Simulation summary

Q: What does r2SCAN meta-GGA give for In6WO12 (R-3) (remark: without LO-TO splitting)?
A: The highest-frequency Γ mode without LO–TO splitting is 819 cm^-1.

Task: estimate the r2SCAN+U result for Cs2KNiF6 (I4/mmm) (remark: without LO-TO splitting).
Answer: highest-frequency Γ mode without LO–TO splitting 605 cm^-1

Task: estimate the r2SCAN meta-GGA result for MgTiTeO6 (P-31c) (remark: without LO-TO splitting).
Answer: highest-frequency Γ mode without LO–TO splitting 729 cm^-1

Task: estimate the r2SCAN meta-GGA result for BaTeF6 (Fdd2) (remark: without LO-TO splitting).
Answer: highest-frequency Γ mode without LO–TO splitting 628 cm^-1

Q: What does r2SCAN meta-GGA give for Pt2Si3 (P63/mmc) (remark: has imaginary modes; without LO-TO splitting)?
A: The highest-frequency Γ mode without LO–TO splitting is 345 cm^-1.

Q: What does r2SCAN+U give for BaFeSn2F8 (P-1) (remark: without LO-TO splitting)?
A: The highest-frequency Γ mode without LO–TO splitting is 468 cm^-1.

Task: estimate the r2SCAN+U result for ZnMn2O4 (I41/a) (remark: without LO-TO splitting).
Answer: highest-frequency Γ mode without LO–TO splitting 652 cm^-1
Measurements on ZnMn2O4 (tetragonal spinel, I41/amd) find a highest zone-centre phonon of 679 cm⁻¹ (ceramic, 300 K, micro-Raman scattering).

Q: What does r2SCAN meta-GGA give for SrAg2ScF8 (P-1) (remark: has imaginary modes; without LO-TO splitting)?
A: The highest-frequency Γ mode without LO–TO splitting is 481 cm^-1.

Task: estimate the r2SCAN+rVV10 result for Cs2AgCl3 (Pnma) (remark: without LO-TO splitting).
Answer: highest-frequency Γ mode without LO–TO splitting 208 cm^-1

Q: What does r2SCAN+rVV10 give for BaGa2Se4 (I422) (remark: without LO-TO splitting)?
A: The highest-frequency Γ mode without LO–TO splitting is 289 cm^-1.

Q: What does r2SCAN+rVV10 give for MgAl2Te2Se2 (C2) (remark: without LO-TO splitting)?
A: The highest-frequency Γ mode without LO–TO splitting is 361 cm^-1.

Task: estimate the r2SCAN+U result for BiFe2ScO6 (R3) (remark: without LO-TO splitting).
Answer: highest-frequency Γ mode without LO–TO splitting 649 cm^-1